First-principles data

1. InGaN2 (P3m1), (11-20) surface, 6.7 Å film: r2SCAN+D4 ionization potential 5.64 eV
2. TaNbS3Se (P3m1), Al substituting for Nb, 1 in 4: PET-MAD-S 1.6 (machine-learned potential) (remark: doubtful: it includes the strain energy of another functional's geometry) ΔE_sub 2.19 eV
3. scheelite HfGeO₄ (001), 5.3 Å slab: DFT (PBE) ionization potential 7.38 eV
4. ordered ZnGe₀.₅Si₀.₅N₂ (Pc, no. 7), neutral silicon-on-germanium antisite defect, 32-atom cell, μi = μi(pure element): DFT (PBE) (remark: doubtful: it includes the strain energy of another functional's geometry) formation energy E_f -2.45 eV
5. RuIrO₄ (Cmmm, no. 65), antimony atom occupying an iridium lattice site, substitution level 1/4: DFT-LDA density of electronic states g(E) within roughly 0.4 eV on either side of the Fermi level 0.492 states/eV per atom
6. Ir₃Pt (Pm3̄m, no. 221): PET-OMAD-S (machine-learned potential) ΔH_mix from the Fm3̄m end members Pt and Ir 74.50 meV per atom
7. TiCrO₄ (Cmmm, no. 65): PET-OMat-S (machine-learned potential) min. optical phonon freq. at Γ (imag. as negative) -263.3 cm-1
8. c-BN (110), 6.4 Å slab: PW91 calculated smallest valence-to-conduction band gap at the same k-point 2.615 eV; vs observed: BN (hexagonal (layered), P63/mmc): smallest direct gap 6.42 eV (film, 300 K, photocurrent excitation spectroscopy)
9. ordered PtGe₀.₅Si₀.₅ (100) (Pmn2₁, no. 31), 5.4 Å slab: DFT (PBE) (remark: doubtful: it includes the strain energy of another functional's geometry) surface energy 1.26 J m⁻²
10. NbC (P6₃/mmc, no. 194), neutral interstitial oxygen atom, simulation box of 36 atoms: DFT (PBE) density of electronic states g(E) within roughly 0.4 eV on either side of the Fermi level 0.400 states/eV per atom
11. 9R-ZnS, gallium atom occupying a zinc lattice site (site 2 of 3), x_Ga = 16.7%: DFT-LDA calculated width of the largest electronic gap close to EF 0.860 eV, calculated energy gap between occupied and unoccupied states 0.000 eV; vs observed: undoped ZnS (phase not stated): band gap 3.68 eV (300 K, direct)
12. ordered Zr₀.₅Ti₀.₅N (P4/mmm, no. 123), neutral vacancy on the zirconium sublattice, 32-atom cell, μi = μi(pure element): MACE-MPA-0 (machine-learned potential) formation energy E_f 3.44 eV
13. K₂As₂SnS₆ (P3̄, no. 147), silicon atom occupying an arsenic lattice site, substitution level 1/6: DFT (PBEsol) a 6.733 Å, lattice parameter c 7.302 Å, avg. dopant–NN distance (3 neighbors) 2.056 Å, ΔV_atom/V_atom 3.012 %
14. Hg₂ZnTe₃ (Imm2, no. 44): PBEsol+D3 incompressibility 58 GPa
15. SnGe₂O₆ (C2, no. 5), tantalum atom occupying a tin lattice site, substitution level 1/4: DFT (PBEsol) ΔE_sub -3.40 eV
16. Ti₂SiTe₆ (010) (C2/m, no. 12), 7.3 Å slab: DFT (PBE) mean distance to the closest neighbouring atom 2.582 Å, film thickness measured between the outermost atomic centers 6.953 Å, smallest interatomic separation 2.536 Å
17. baddeleyite-type TiO₂ (001) (P2₁/c, no. 14), 10.0 Å slab: HSE06+D3(BJ)-ATM calculated band gap 4.32 eV; vs observed: TiO2 (TiO2(B)): band gap 3.0 eV (n-type)
18. InLiO (110) (P4/mmm, no. 123), 10.7 Å slab: DFT (PBE) density of electronic states g(E) within roughly 0.2 eV on either side of the Fermi level 0.175 states/eV per atom
19. VMoS₂Se₂ (P6̄m2, no. 187): MS2 density of electronic states g(E) within roughly 0.4 eV on either side of the Fermi level 0.130 states/eV per atom, spin polarisation in the vicinity of the Fermi level -13.74 %, highest spin magnetic moment among all atomic sites 0.993 μ_B
20. IrCoCu2Al4 (P4mm), Ge substituting for Al (next to 4 Cu and 4 Ir), 25% Ge: r2SCAN meta-GGA density of electronic states g(E) within roughly 0.4 eV on either side of the Fermi level 0.335 states/eV per atom, spin polarisation in the vicinity of the Fermi level 5.40 %, net spin magnetisation per cell 0.570 μ_B, highest spin magnetic moment among all atomic sites 0.795 μ_B
21. HInO2 (Pmn21), (100) surface, 5.0 Å film: PBE0@PBE calculated smallest valence-to-conduction band gap at the same k-point 3.806 eV; vs observed: HInO2 (Pmn21): optical gap 3.7 eV (at an unstated temperature, by diffuse reflectance, on a powder)
22. ordered LiMg₀.₇₅Cd₀.₂₅ (R3̄m, no. 166), neutral vacancy on the lithium sublattice (next to 1 Cd, 6 Li and 7 Mg), simulation box of 32 atoms: DFT-LDA density of electronic states g(E) within roughly 0.4 eV on either side of the Fermi level 0.377 states/eV per atom
23. ordered AlP₀.₅As₀.₂₅Sb₀.₂₅ (R3m, no. 160), neutral arsenic-on-aluminum antisite defect (next to 4 P), simulation box of 32 atoms: r2SCAN meta-GGA mean outward relaxation of the nearest neighbours around the defect 0.108 Å, maximum host-atom displacement 0.150 Å
24. TaHfSe₄ (P6̄m2, no. 187), bromine atom occupying a selenium lattice site (next to 3 Hf), substitution level 1/16: PBE+D3(BJ) ΔE_sub -0.69 eV
25. CdCl₂ (R3̄m, no. 166), nanosheet, number of layers: 1: PET-OMat-S+D3(BJ) (machine-learned potential) energy of cleavage 0.19 J m⁻²
26. α-Ge₃N₄, neutral vacancy on the nitrogen sublattice (site 3 of 4), simulation box of 28 atoms: BLYP calculated energy gap between occupied and unoccupied states 0.000 eV
27. zincite (ZnO), (101̄0)-oriented surface, 11.2 Å slab: PBE+D3(BJ) E_vac − E_CBM 4.91 eV; vs observed: electron affinity 4.6 eV (single crystal, (10-10) face, sputtered and annealed, extrapolated to time zero after annealing, ARUPS)
28. tetragonal HfO₂ (100), 8.9 Å slab: DFT (PBEsol) E_vac − E_CBM 1.84 eV; vs observed: HfO2 (phase not stated): electron affinity 2.5 eV
29. ordered Ga₀.₅Al₀.₅ (100) (Cmmm, no. 65), 10.1 Å slab: PET-MAD-S 1.6 (machine-learned potential) surface energy 0.72 J m⁻²
30. Mo, (110)-oriented slab, ~9 Å thick, outermost Mo replaced by W: DFT-LDA work function Φ 5.10 eV
31. ZrSiC₂ (R3m, no. 160): GLLB-SC hole effective mass (harmonic mean over directions) 1.001 m_0
32. TiVMn₂B₂ (Fmm2, no. 42): DFT (PBEsol) magnetic moment per atom 0.10 μ_B/atom